When BaCsF12Fe3 (No. 15) is calculated with r²SCAN+U, the largest spin magnetic moment in an atom-centered sphere is 4.03 Bohr magnetons and the energy by which the best altermagnetic configuration is favored over the best non-altermagnetic one is -14 meV per magnetic atom.

We ran DFT-r2SCAN on AuFNi (No. 36) and found that its largest spin magnetic moment in an atom-centered sphere is 1.39 Bohr magnetons, its average spin splitting in the highest 1 eV of occupied states is 0.030 eV, its mean spin splitting ⟨ΔEs⟩ of the empty bands (lowest 1 eV) is 0.066 eV, its maximum current spin polarization is 24 % and its energy by which the best altermagnetic configuration is favored over the best non-altermagnetic one is 16 meV per magnetic atom.

When Cs3Cu2O4 (No. 63) is calculated with DFT-r2SCAN, the largest spin magnetic moment in an atom-centered sphere is 0.57 Bohr magnetons.

When AmNa6O6 (No. 148) is calculated with DFT-r2SCAN, the largest spin magnetic moment in an atom-centered sphere is 3.31 Bohr magnetons.

When CaLa3 (R-3m) is calculated with DFT-r2SCAN, the largest spin magnetic moment in an atom-centered sphere is 0.16 Bohr magnetons.

When CoIrVW (No. 47) is calculated with DFT-r2SCAN, the largest spin magnetic moment in an atom-centered sphere is 1.00 Bohr magnetons.

When FeO6OsRb (No. 149) is calculated with r²SCAN+U, the largest spin magnetic moment in an atom-centered sphere is 3.92 Bohr magnetons.

When Ba3CaO9U2 (No. 164) is calculated with r²SCAN+U, the largest spin magnetic moment in an atom-centered sphere is 0.88 Bohr magnetons.

We ran r²SCAN+U on AgCu2O6Te (No. 15) and found that its largest spin magnetic moment in an atom-centered sphere is 0.69 Bohr magnetons and its energy by which the best altermagnetic configuration is favored over the best non-altermagnetic one is -7.8 meV per magnetic atom.

When FeLaO6SrTi (No. 216) is calculated with r²SCAN+U, the largest spin magnetic moment in an atom-centered sphere is 3.97 Bohr magnetons.

When ClMoO5PRb (P4/nmm) is measured, the ordered moment is 0.53 μB (for Mo, 1.5 K, neutron powder diffraction). We ran r²SCAN+U on ClMoO5PRb (No. 129) and found that its largest spin magnetic moment in an atom-centered sphere is 0.42 Bohr magnetons.

When KNi2(SeO4)2(OH)·H2O (No. 8) is calculated with r²SCAN+U, the largest spin magnetic moment in an atom-centered sphere is 1.71 Bohr magnetons and the energy by which the best altermagnetic configuration is favored over the best non-altermagnetic one is -1.5 meV per magnetic atom.

When Mn2Pt9Sb (No. 123) is calculated with DFT-r2SCAN, the largest spin magnetic moment in an atom-centered sphere is 4.13 Bohr magnetons.

When GdSi2 (I41/amd) is calculated with DFT-r2SCAN, the largest spin magnetic moment in an atom-centered sphere is 7.08 Bohr magnetons.

When AgCd3Cs4F12 (No. 139) is calculated with DFT-r2SCAN, the largest spin magnetic moment in an atom-centered sphere is 0.56 Bohr magnetons.

We ran r²SCAN+U on CoGd2O5Ra (No. 71) and found that its largest spin magnetic moment in an atom-centered sphere is 6.86 Bohr magnetons.